Simulation summary

rhombohedral NiO [#166] | PBEsol+U | mean atomic volume 9.0 Å³/atom; vs expt.: NiO (Fm-3m): volume = 9.11 Å³/atom (diffraction)
tetragonal Ni2LaGe2 [#139] | PET-OMat-S (machine-learned potential) | mean atomic volume 17.5 Å³/atom
trigonal Ga2InYO6 [#164], biaxial ε∥ = +3%, (0001) plane | PET-OMAD-S (machine-learned potential) | energy difference ΔE with respect to the unstrained lattice 14.01 meV atom⁻¹ | average of the two in-plane principal stresses (tension taken as positive) 5.906 GPa
cubic SnSrO3, under 10 GPa pressure | GW (G0W0@PBE) | calculated bandgap energy 3.79 eV; vs expt.: SnSrO3 (Pnma) at ambient pressure: band gap = 4.1 eV
TaNbC2 [R-3m] | PBE | mean atomic volume 11.3 Å³/atom
Ba3Ti2SnO9 [Cmm2], -1.2% uniaxial strain along [010] | PBEsol | mean atomic volume 13.1 Å³/atom
SnS2, sheet, +3% biaxial strain in its plane | r2SCAN | IP 7.31 eV
Bi2PbTe4, 2D slab | PBEsol | average nearest-neighbor distance 3.109 Å | thickness excluding van der Waals radii 11.27 Å | unit-cell parameter a 4.398 Å | avg. NN distance at the Pb site (6 neighbors) 3.196 Å
orthorhombic AlGaNSb [#25] | PBE | ΔEf -0.16 eV atom⁻¹
cubic SnFe3 [#221] | PW91 | magnetic moment 1.72 μ_B/atom; vs expt.: SnFe3 (P63/mmc): net moment = 1.7 μB/atom (at 2 K, by SQUID magnetometry, on a single crystal)
monoclinic In2PAs [#8] | PET-OMAD-S (machine-learned potential) | mean atomic volume 26.8 Å³/atom
rhombohedral NiRuSi4 [#166], under 12 GPa pressure | PBEsol | mean atomic volume 13.1 Å³/atom